Calculated properties

formula & space group & case & theory & computed smallest direct gap [eV] & measured \\
\hline
(11-20) In2CS surface & P3m1, trigonal & d_slab = 3.8 Å & HSE03 & 2.118 & - \\
alpha-PbO & P4/nmm & sheet, 1 layer & GLLB-SC & 5.137 & bulk PbO (P4/nmm): smallest direct gap = 2.84 eV (300 K, optical absorption) \\